compound & symmetry & system & functional & remark & calculated band gap [eV] & experiment \\
\hline
Pb2RuTaO6 & No. 123 & at 5 GPa & PBEsol & - & 0.0 & - \\
CdHgS2 & P4/mmm & - & LDA & - & 0.0 & - \\
Lu2Co3NiSi4 & No. 72 & ordered, space group Ibam, 25% unlike pairs & HISS & - & 0.0 & - \\
Nb3W2Mo3 & No. 71 & -2% (001) biaxial strain & r²SCAN & - & 0.0 & - \\
YbNi2Ge2 & No. 139 & +3% axial strain in the [001] direction & r2SCAN+rVV10 & 4f levels left out & 0.0 & unstrained YbNi2Ge2 (I4/mmm): band gap = 0 eV (a metal, no gap) \\
Ca2ScAuS6 & No. 225 & - & HSE06 & - & 0.0 & - \\
FeF3 & Pm-3m & spins 90° spiral & HSE06 & doubtful & 3.8 & - \\
Mg4ZnCdO6 & No. 5 & - & TPSS & - & 2.2 & - \\
YbOCl & R-3m & -1% uniaxial strain along [11-20] & HSE06+D3 & 4f levels left out & 6.1 & - \\
Ti3S3Se2Te & No. 156 & using the Mo3S3Se2Te cell parameters & LDA & - & 0.0 & - \\
Mn2FeAs & No. 216 & - & LDA & - & 0.0 & - \\
GeSnSTe & No. 123 & at 2 GPa & r²SCAN & - & 0.0 & - \\
SnCd3SeTe3 & No. 38 & - & HSE06 & - & 0.5 & - \\
La3CuSnSe7 & No. 173 & - & HSE06 & - & 2.3 & - \\
SiS2 & No. 182 & - & HSE12s & - & 2.5 & - \\
PbZn4Se5 & No. 139 & - & AM05 & - & 0.0 & - \\
tetragonal CaTiO3 & - & +2.4% uniaxial deformation along [100], cell otherwise fixed & evGW@r2SCAN & - & 4.8 & unstrained CaTiO3 (orthorhombic perovskite, Pnma): band gap = 3.5 eV \\
Tl2Te & No. 164 & +3% (0001) biaxial strain & HSE06 & - & 0.6 & - \\
Sn4Si3Ge & No. 156 & -0.75% (0001) biaxial strain & AM05 & - & 0.2 & - \\
In3AlGaPAs4 & No. 5 & -1.5% (100) biaxial strain & HSE06 & - & 1.2 & - \\
HfTi3Sn2 & No. 164 & ordered, space group P-3m1, 43% unlike pairs & PBEsol & - & 0.0 & - \\
Pb8Cd2SeS5Te4 & No. 8 & - & HSE06 & - & 1.0 & - \\
Ti3ZrBi2P2 & No. 156 & ordered, space group P3m1, 27% unlike pairs & HSE06 & - & 0.0 & - \\
Sc2Co3Ga & No. 166 & - & r²SCAN & - & 0.0 & - \\
MoFe4Au & F-43m & - & HSE06 & doubtful & 0.0 & - \\
Pd4Te3SeBr8 & No. 8 & - & HSE06+D3(BJ) & - & 0.9 & - \\
Mg2Hf2SbAs & No. 63 & biaxially strained by +1% in the (001) plane, cell otherwise fixed & r2SCAN+D3(BJ)-ATM & - & 0.0 & - \\
BaCaMg4As4 & No. 65 & - & HSE06 & - & 1.0 & - \\
Al3Cu3SeS5 & No. 157 & using the Sc3Cu3SeS5 cell parameters & HSE06 & - & 2.0 & - \\
SrMnZnP & No. 129 & - & HISS & - & 0.0 & - \\
LaAu2InO4 & C2/m & - & HSE06 & - & 2.5 & - \\
Fe2Co2Al3Si & P4/mmm & P4/mmm order with 8% unlike pairs & PBEsol & - & 0.0 & - \\